Computed values

formula; space group; system; theory; cell volume per atom [Å3/atom]; experiment
TiNbRh2Cu; Ama2; -; PBEsol; 15.3; -
Zr2MnCu; I4/mmm; -; PBEsol; 16.1; -
Ti3Mn2Pd; P4/mmm; -; MACE-MPA-0 (machine-learned potential); 13.9; -
Pt5AgSi; P4/mmm; -; r2SCAN; 15.6; -
Ga2Te2S3; C2/m; -; r²SCAN+rVV10; 25.7; -
NaCd2GaO4; I-42m; -; vdW-DF3-opt1; 14.4; -
Y2TeO6; I-42m; -; r2SCAN; 14.3; Y2TeO6 (P212121): volume = 13.08 Å³/atom (293 K, diffraction)
In3Ga5Se5S3; P3m1; biaxial ε_∥ = -0.75%, (0001) plane; r²SCAN+D3(BJ); 24.9; -
Ag4Cu3Al; I4/mmm; +3.6% uniaxial strain along [001]; PBEsol; 14.5; -
GaGdO3; Cmcm; -; SevenNet-0 (machine-learned potential); 11.4; -
B6NP5; Pmm2; -; PBEsol; 10.6; -
BaAgBiS3; P21/m; -; PBEsol; 25.3; -